{"formula": "TaCu", "sg": "C2/m", "xc": "PBE+rVV10L", "remark": "doubtful: it includes the strain energy of another functional's geometry", "formation energy [eV/atom]": 0.26}
{"formula": "Sn2Ag3Ni3", "sg": "No. 38", "xc": "r2SCAN", "remark": "doubtful: it includes the strain energy of another functional's geometry", "formation energy [eV/atom]": 0.12}
{"formula": "Zr5SiN8", "sg": "No. 166", "xc": "MACE-MPA-0+D3(BJ) (machine-learned potential)", "formation energy [eV/atom]": -1.38}
{"formula": "sillimanite (Al2SiO5)", "sg": "Pnma", "observed": "formation enthalpy -2590 kJ/mol, or -3.35 eV/atom (298.15 K, solution calorimetry and heat capacities)", "xc": "PBEsol", "formation energy [eV/atom]": -3.04}
{"formula": "ordered MnSe0.5Te0.5", "case": "2D sheet", "xc": "AM05", "remark": "not the ground state", "formation energy [eV/atom]": -0.01}
{"formula": "Mo3Hf3C4Si2", "sg": "No. 164", "xc": "SevenNet-l3i5 (machine-learned potential)", "formation energy [eV/atom]": -0.51}
{"formula": "Nb3Al3N8", "sg": "No. 6", "xc": "SevenNet-l3i5 (machine-learned potential)", "formation energy [eV/atom]": -0.97}
{"formula": "zirconium monosilicide", "sg": "No. 63", "observed": "ZrSi (B27, Pnma): formation enthalpy -35.3 kcal/mol (298 K)", "xc": "LDA", "formation energy [eV/atom]": -0.54}